With LDA, we obtain for TaSiCSn (space group Pmm2) (at 10 gigapascals) a calculated VBM–CBM gap of 0.00 eV.
As measured, LaAlO3 (R-3c) has a band gap of 5.6 eV (single crystal, optical measurement). With HSE06@PBE, we obtain for rhombohedral LaAlO3 (space group R-3c) a calculated VBM–CBM gap of 5.95 eV.
Calculations on lunar caustic (space group R3m) with SCAN yield a calculated VBM–CBM gap of 1.83 eV.
With PBE0, we obtain for Al4TeSe2S (space group P3m1) a calculated VBM–CBM gap of 1.86 eV.
With LDA, we obtain for Ge7Si5 (space group P3m1) (under biaxial strain of +3% in the (10-10) plane) a calculated VBM–CBM gap of 0.00 eV.
With HSE06@PBE, we obtain for dicalcium nitride hydride (space group P-3m1) a calculated VBM–CBM gap of 2.73 eV.
Calculations on NbBiTe4 (space group Pmn21) with PBE+D3(BJ) yield a calculated VBM–CBM gap of 0.00 eV.
With PBEsol, we obtain for NbWO4 (space group Cmmm) (cell parameters taken from WTiO4) a calculated VBM–CBM gap of 0.00 eV.
Calculations on Mg4HfSnO8 (space group C2/m) with HSE06+D3(BJ) yield a calculated VBM–CBM gap of 4.85 eV.
Calculations on SnPbSSe (space group R3m) (under biaxial strain of +1.6% in the (0001) plane, other dimensions fixed) with PBEsol yield a calculated VBM–CBM gap of 0.00 eV.
In the lab, TiSe2 (1T, normal (undistorted) phase, P-3m1) at ambient pressure shows a band gap of 0.08 eV (single crystal, ARPES). With HSEsol, we obtain for titanium(IV) selenide (space group Pca21) (at 2 gigapascals) a calculated VBM–CBM gap of 0.68 eV.
With HSE06, we obtain for HfSiSe (space group P4/nmm) (-1% biaxial strain in the (001) plane) a calculated VBM–CBM gap of 0.00 eV.
With PBEsol, we obtain for Hf4WSi5 (space group R-3m) a calculated VBM–CBM gap of 0.00 eV.
With HSE06@PBE, we obtain for GaAlN2 (space group P3m1) (+0.75% biaxial strain in the (0001) plane) a calculated VBM–CBM gap of 3.91 eV.
In the lab, unstrained Se (trigonal, P3121) shows a band gap of 1.87 eV. With r2SCAN+D3(BJ), we obtain for trigonal elemental selenium (under biaxial strain of -0.8% in the (0001) plane) a calculated VBM–CBM gap of 0.58 eV.
With rVV10, we obtain for Mg3ReH7 (space group P63/mmc) a calculated VBM–CBM gap of 2.54 eV.
In the lab, Si3N4 (amorphous) shows a band gap of 5.0 eV (298 K). Calculations on β-trisilicon tetranitride (initial structure: P63/m) with PBEsol yield a calculated VBM–CBM gap of 4.11 eV.
In the lab, MoSSe (Janus 1H monolayer, P3m1) shows an optical gap of 1.75 eV (monolayer, 77 K, photoluminescence). Calculations on bulk Janus 3R-MoSSe with HSE06@PBE yield a calculated VBM–CBM gap of 1.11 eV.
In the lab, unstrained KO3Cl (P21/m) shows a band gap of 8.0 eV (reflection and photoemission yield spectra). With GW (G₀W₀@PBE), we obtain for KO3Cl phase II (cell parameters taken from KO3Br) a calculated VBM–CBM gap of 8.57 eV.
Calculations on ordered Sc0.8In0.2N (space group R-3m) with LDA yield a calculated VBM–CBM gap of 0.36 eV.
With r2SCAN, we obtain for Al2GaAs3 (space group P3m1) (under biaxial strain of +1.5% in the (0001) plane) a calculated VBM–CBM gap of 1.28 eV.
When MgSc2Se4 (Fd-3m) is measured, the optical gap is 2.3 eV (a weak edge, below a stronger one near 2.8 eV, at 295 K, from a Tauc plot of absorption, on a powder). With PBE, we obtain for magnesium scandium selenide (space group Fd-3m) (cell parameters taken from MgY2Se4) a calculated VBM–CBM gap of 1.18 eV.
With HSE06, we obtain for In2Al2P3As (space group Pm) (on the lattice of In2Al2P3Sb) a calculated VBM–CBM gap of 1.53 eV.
Calculations on In4BaSi3 (space group P4/mmm) (uniaxial [100] strain of +1.6%) with revPBE yield a calculated VBM–CBM gap of 0.00 eV.
Calculations on RuBaO2S (space group P4/mmm) with PBEsol yield a calculated VBM–CBM gap of 0.00 eV.
Calculations on NbTaO5 (space group Pmn21) (under biaxial strain of +3% in the (001) plane, other dimensions fixed) with HSE06@PBE yield a calculated VBM–CBM gap of 4.09 eV.
With HSE03, we obtain for Cd4SSe2Te (space group Cm) a calculated VBM–CBM gap of 1.13 eV.
Calculations on TiZrHfO6 (space group P3m1) with r2SCAN yield a calculated VBM–CBM gap of 2.29 eV.
As measured, unstrained SiC (3C) has a band gap of 2.3 eV (indirect; same value listed for 0 K and room temperature). With PBEsol, we obtain for 14H-carborundum (under biaxial strain of +3% in the (10-10) plane, other dimensions fixed) a calculated VBM–CBM gap of 1.42 eV.
When unstrained CdS (P63mc) is measured, the band gap is 2.4 eV (295 K). With PW91, we obtain for CdS (space group P63mc) (on the lattice of CdSe) a calculated VBM–CBM gap of 0.77 eV.
With HSE06@PBE, we obtain for Ge3Sn2SiN8 (space group Pm) (+3% uniaxial deformation along [100], cell otherwise fixed) a calculated VBM–CBM gap of 2.49 eV.
When K3Sb (cubic, Fm-3m) is measured, the band gap is 1.4 eV (p-type). Calculations on cubic tripotassium antimonide (space group Fm-3m) (at 0.5 gigapascals) with HSEsol yield a calculated VBM–CBM gap of 1.61 eV.